Calculated properties

DFT (PBEsol) gives TiHf2NbO8 (P2) (-0.75% uniaxial strain along [010]) a volume of 13.0 Å³/atom.
SevenNet-0 (machine-learned potential) predicts that cubic Cs3PBr6 (Fm-3m) has a volume of 42.2 Å³/atom.
PBE+D3(BJ) gives trigonal Al2SSe2 (P3m1) (at 3 GPa) a volume of 19.0 Å³/atom.
PBE+D3(BJ) gives orthorhombic AlB3As4 (Imm2) a volume of 19.3 Å³/atom.
DFT-LDA gives rutile SnO2 (P42/mnm) (+1.6% biaxial strain in the (001) plane) a volume of 12.0 Å³/atom. Experiment gives unstrained SnO2 (P42/mnm) a volume of 11.91 Å³/atom (diffraction).
DFT (PBEsol) predicts that hexagonal scandium gold silicide (ScAuSi) (P-6m2) has a volume of 17.3 Å³/atom. As measured, it has a volume of 17.42 Å³/atom (diffraction).
r2SCAN meta-GGA gives cadmium telluride (CdTe) (+1% uniaxial strain along [001]) a volume of 35.3 Å³/atom. Experiment gives unstrained CdTe (F-43m) a volume of 34.01 Å³/atom (diffraction).
PBE+D3(BJ) predicts that trigonal Hf2ZrSSe5 (P3m1) has a volume of 23.8 Å³/atom.